Simulation summary

When Pt6Al (R-3) is calculated with DFT-r2SCAN, the density of states within about 0.2 eV of the Fermi level is 0.774 states/eV per atom. We ran DFT-PBEsol on Co5GaC2 (Immm) and found that its density of states within about 0.4 eV of the Fermi level is 0.850 states/eV per atom and its largest spin moment on one atom is 0.916 μB. When CH2ClI (Pna21) (-0.5% biaxial strain in the (001) plane) is calculated with PBE0, the computed band gap is 5.35 eV. We ran TPSSh on H8Mn3P2O12 (P21/c) (remark: not the ground state) and found that its largest spin moment on one atom is 4.611 μB. We ran DFT-PBEsol on Ta7Mo (I4/mmm) and found that its lowest optical phonon at the zone centre (negative if imaginary) is 102.3 cm⁻¹. We ran EV93 on Al2Ga3InAs2Sb4 (P1) (under uniaxial strain of +2% in the [010] direction, other dimensions fixed) and found that its computed smallest direct gap is 0.505 eV. We ran LAK on SbAl2NAs2 (Imm2) and found that its density of states within about 0.2 eV of the Fermi level is 0.284 states/eV per atom. We ran GW (G0W0 from PBEsol) on HgAu2SiSSe3 (Cm) and found that its computed band gap is 0.98 eV. When PuSb (P63/mmc) is calculated with DFT-r2SCAN, the volume is 32.0 Å³/atom. In experiments on PuSb (Fm-3m), the volume is 30.15 Å³/atom (diffraction). We ran SevenNet-0 (machine-learned potential) on AgAlBa2O4 (P4/mmm) and found that its energy of formation is -2.28 eV/atom. We ran MACE-MPA-0 (machine-learned potential) on GaCd2LiSe4 (I-4) and found that its shear modulus (Hill average) is 15.76 GPa, its Young's modulus (Hill average) is 41.26 GPa, its elastic constant C11 is 49.72 GPa, its elastic constant C12 is 30.92 GPa, its elastic constant C13 is 29.22 GPa and its elastic constant C33 is 47.08 GPa. We ran DFT-PBEsol on FeCaSb2 (P4/nmm) (at a pressure of 2 GPa) and found that its change in volume is -3.541 %. When Cu2Rh3Lu3Mg (Amm2) (biaxially strained by +1.6% in the (001) plane) is calculated with DFT-PBEsol, the volume is 17.8 Å³/atom. We ran rVV10 on CH7N7O4 (Pc) (biaxially strained by +1.5% in the (001) plane) and found that its energy relative to the unstrained cell is 0.213 meV/atom and its mean in-plane stress, positive in tension is 0.245 GPa. We ran DFT-r2SCAN on V2RuPt3Si4 (P-4m2) (at 15 GPa) and found that its density of states within about 0.2 eV of the Fermi level is 0.421 states/eV per atom, its spin polarisation near the Fermi level is -16.34 % and its largest spin moment on one atom is 1.602 μB. When Al5Cu4 (P-1) is calculated with DFT-r2SCAN, the density is 5.298 g/cm³, the mean distance to the nearest neighbour is 2.545 Å, the lattice constant a is 4.675 Å, the lattice constant b is 4.682 Å, the lattice constant c is 6.851 Å and the mean distance from the Cu site to its 12 nearest neighbours is 2.672 Å.